Computed values

HSE gives Al5P3As2 (space group I-4m2) (on the lattice of Ga5P3As2) a calculated VBM–CBM gap of 2.17 eV.

HSE06@PBE predicts that monoclinic In2GeSiO7 (space group Cm) (-1% biaxial strain in the (001) plane) has a calculated VBM–CBM gap of 4.30 eV.

rev-vdW-DF2 gives orthorhombic PdSeS (space group Pca2_1) (+2% biaxial strain in the (001) plane, other dimensions held) a mean nearest-neighbour distance of 2.317 Å, a minimum first-shell distance around Se of 2.285 Å and a first-shell Se bond distance (max.) of 2.502 Å.

r²SCAN predicts that tetragonal CrNbN (space group P4/nmm) (-1.5% biaxial strain in the (001) plane, other dimensions held) has a lowest Γ-point phonon frequency excluding acoustic modes (imaginary reported as negative) of 146.8 cm^-1.

GGA-PBEsol predicts that monoclinic CoPd5Si2Ge (space group Pm) has a density of states within about 0.2 eV of the Fermi energy of 0.463 states/eV per atom.

r²SCAN predicts that half-Heusler BiNiY has a Voigt-Reuss-Hill Poisson ratio ν_VRH of 0.242, an isotropic aggregate V_P of 4.254 km s⁻¹, a polycrystalline shear wave velocity of 2.480 km s⁻¹ and a θ_D from elastic constants of 290.4 K.

GGA-PBEsol predicts that layered lithium niobite (+0.5% biaxial strain in the (11-20) plane) (remark: without LO-TO splitting) has a highest Γ-point phonon frequency of 700 cm^-1.

GGA-PBEsol gives monoclinic Pb2Se2VO8Cl (space group P2_1) (at 2 GPa) a volume per atom of 14.9 Å^3/atom. Experimentally, Pb2Se2VO8Cl (P21) at ambient pressure has a volume of 15.75 Å³/atom (293 K, diffraction).

GGA-PBE predicts that rhombohedral ordered In0.5Ga0.5AlO3 (space group R3) (+1% biaxial strain in the (0001) plane, other dimensions held) has a CBM effective mass of 0.28 m_0.

GGA-PBEsol gives monoclinic NiFeO2 (space group C2/m) (-1% uniaxial strain along [010]) a first-shell O bond distance (max.) of 2.108 Å and an average lateral strain of 0.328 %.

r²SCAN predicts that tetragonal AgCo2F6 (space group P4_2/mnm) has a highest spin magnetic moment among all atomic sites of 2.940 Bohr magnetons.

GFN1-xTB (tight binding) gives AlGa3O6 (space group Cm) a volume per atom of 11.1 Å^3/atom.